Simulation summary

## tetragonal YRu$_{2}$GeSi in I4mm, (1 0 0) surface, 4.2 Å film
DFT-LDA results
work function: 4.67 eV

## Nb6Mn7 in R-3m
BEEF-vdW results
density of states within about 0.4 eV of the Fermi level: 1.352 states/eV per atom

## tetragonal Hf$_{5}$Fe$_{4}$Zn in P4/mmm, (1 0 1) surface, 12.2 Å film
HSE06 hybrid DFT results
remark: doubtful: it includes the strain energy of another functional's geometry
surface energy: 2.86 J/m2

## orthorhombic YLuSc$_{2}$In$_{2}$O in Cmcm
vdW-DF-C09 results
remark: doubtful: it includes the strain energy of another functional's geometry
energy of mixing from Y2Sc2In2O and Lu2Sc2In2O in the I4/mmm structure: 1.459 meV/atom

## orthorhombic Au$_{5}$Ag$_{6}$Cu in Immm, (0 0 1) surface, 18.1 Å film
PET-OMat-S (machine-learned potential) results
surface energy: 0.82 J/m2

## Hf2TiSi2 in P4/mbm, (101) surface, 11.3 Å film
HSE06 hybrid DFT results
remark: doubtful: it includes the strain energy of another functional's geometry
surface energy: 2.54 J/m2

## monoclinic ordered RuGe$_{0.5}$Si$_{0.5}$ in P2$_{1}$, (0 0 1) surface, 14.3 Å film
DFT-LDA results
remark: doubtful: it includes the strain energy of another functional's geometry
surface energy: 2.61 J/m2

## monoclinic ordered In$_{0.875}$Ga$_{0.125}$Te in C2, Cd-on-In substitution (site 5 of 5), 1 in 14
HSE06 hybrid DFT results
substitution energy: 0.28 eV

## tetragonal SrCrNiP$_{2}$ in I-4m2, (1 0 0) surface, 3.8 Å film
r2SCAN meta-GGA results
calculated band gap: 0.00 eV

## GeSbTe$_{3}$, As-on-Ge substitution in a sheet, 14.3% As
HSE06 hybrid DFT results
density of states within about 0.4 eV of the Fermi level: 0.420 states/eV per atom

## pyrite-type tin dioxide in Pa-3, Si-on-O substitution, 3.12% Si
HSE12s results
calculated widest gap near the Fermi level: 1.877 eV
calculated gap between filled and empty levels: 1.147 eV
observed: undoped SnO2 (P42/mnm): band gap 3.59 eV

## rhombohedral BiGaO$_{3}$ in R-3, (11-20) surface, 10.3 Å film
optPBE-vdW results
remark: doubtful: it includes the strain energy of another functional's geometry
surface energy: 0.67 J/m2

## Ca3MgF8 in Pm-3m
rSCAN results
hole mass (harmonic mean over directions): 2.035 m_e

## tetragonal SrLa$_{2}$S$_{2}$F$_{4}$ in I4/mmm, (1 0 0) surface, 4.0 Å film
HSE06 hybrid DFT results
mean distance to the nearest neighbour: 2.519 Å
distance between the film's outermost nuclei: 4.340 Å
shortest distance between two atoms: 2.434 Å

## RbHg2InTe4 in I222
mTASK results
remark: doubtful
hole mass (harmonic mean over directions): 1.350 m_e

## Ti2Ir6B in Fm-3m, V substituting for Ti, 1 in 8
r2SCAN meta-GGA results
lattice constant a: 7.891 Å
mean distance from the doped site to its 12 nearest neighbours: 2.768 Å
change in volume per atom: -0.280 %